Simulation summary

Formula  Symmetry  Case  Theory  Result  experiment
Hg2AsF  R3m  -  PBE  density of states within about 0.2 eV of the Fermi level 0.236 states/eV per atom; mean Fermi velocity 4.591 10⁵ m/s  -
bcc Nb  -  -  r2SCAN  density of states within about 0.2 eV of the Fermi level 1.454 states/eV per atom; mean Fermi velocity 5.818 10⁵ m/s  -
Co3Fe5  Cmm2  at 12 GPa  LDA (VWN)  density of states within about 0.2 eV of the Fermi level 1.257 states/eV per atom; spin polarisation near the Fermi level -26.81 %; largest spin moment on one atom 2.346 μB  -
FeB-type ZrSi  -  +1.12% shear strain between [010] and [100]  PBEsol  density of states within about 0.2 eV of the Fermi level 0.265 states/eV per atom; energy relative to the unstrained cell 1.026 meV/atom; shear stress 1.700 GPa  -
PtPb4C4Sn  P3m1  -  AM05  density of states within about 0.2 eV of the Fermi level 0.471 states/eV per atom  -
V2RuCoSi2  R-3m  -0.5% biaxial strain in the (0001) plane  LDA  density of states within about 0.2 eV of the Fermi level 0.956 states/eV per atom  -
ordered Hf1.5Ti1.5C2  P3m1  at 16 GPa  PBEsol  density of states within about 0.2 eV of the Fermi level 0.374 states/eV per atom  -
Au  Fm-3m  -  PW91  density of states within about 0.2 eV of the Fermi level 0.294 states/eV per atom; mean Fermi velocity 13.25 10⁵ m/s; shear modulus (Hill average) 18.04 GPa; Young's modulus (Hill average) 51.87 GPa; elastic constant C11 153.1 GPa; elastic constant C12 131.9 GPa  shear modulus 27.6 GPa (fcc, 293 K), Young's modulus 78.5 GPa (fcc), C11 192.44 GPa (single crystal, 296.5 K), C12 169.7 GPa (single crystal, 0 K)
Mn2SbPb  P-6m2  -  PBEsol  density of states within about 0.2 eV of the Fermi level 0.562 states/eV per atom; mean Fermi velocity 4.723 10⁵ m/s; spin polarisation near the Fermi level -8.22 %; largest spin moment on one atom 3.191 μB  -
Ta4GeC3  P-43m  +0.5% uniaxial strain along [001]  PBE+SOC  density of states within about 0.2 eV of the Fermi level 0.382 states/eV per atom  -
Zr3Ag  Pm-3m  -1.5% biaxial strain in the (001) plane, other dimensions held  AM05  density of states within about 0.2 eV of the Fermi level 1.259 states/eV per atom; mean Fermi velocity 2.942 10⁵ m/s; energy relative to the unstrained cell 6.284 meV/atom; mean in-plane stress, positive in tension -3.699 GPa  -
TiNbS3Te  P3m1  -  LDA  density of states within about 0.2 eV of the Fermi level 0.727 states/eV per atom  -
Cs2AuF4  I4/mmm  -  LDA  density of states within about 0.2 eV of the Fermi level 0.362 states/eV per atom  -
AuZn2Sn2  Ccc2  +1.5% uniaxial strain along [010], other dimensions held  PBE  density of states within about 0.2 eV of the Fermi level 0.397 states/eV per atom; uniaxial stress, positive in tension 1.160 GPa  -
BaPd2P2  P4/mmm  -  r2SCAN  density of states within about 0.2 eV of the Fermi level 0.229 states/eV per atom  -
MnFeNi6  P4/mmm  +2% biaxial strain in the (001) plane  WC  density of states within about 0.2 eV of the Fermi level 0.744 states/eV per atom; spin polarisation near the Fermi level -39.61 %; largest spin moment on one atom 3.333 μB  -
Ir2Si  P63/mmc  at 20 GPa  PBEsol  density of states within about 0.2 eV of the Fermi level 0.441 states/eV per atom  -
Na2Ti2Sb2O  I4/mmm  -  PBEsol  density of states within about 0.2 eV of the Fermi level 0.580 states/eV per atom; largest spin moment on one atom 0.001 μB  -
B1 CdO  -  at 4 GPa  LDA  density of states within about 0.2 eV of the Fermi level 0.037 states/eV per atom  -
NiSi  Fm-3m  -  vdW-DF2  density of states within about 0.2 eV of the Fermi level 0.614 states/eV per atom; mean Fermi velocity 7.707 10⁵ m/s; energy relative to the P213 structure 253.8 meV/atom  -
ZrRuC  P-62m  -  r2SCAN  density of states within about 0.2 eV of the Fermi level 0.473 states/eV per atom  -
HfTaMoSi6  P2  -  PW91  density of states within about 0.2 eV of the Fermi level 0.285 states/eV per atom  -
Zr2TaN3  P-3m1  -  MS2  density of states within about 0.2 eV of the Fermi level 0.368 states/eV per atom  -
YSn3  Fm-3m  on the lattice of YCd3  WC  density of states within about 0.2 eV of the Fermi level 0.738 states/eV per atom  -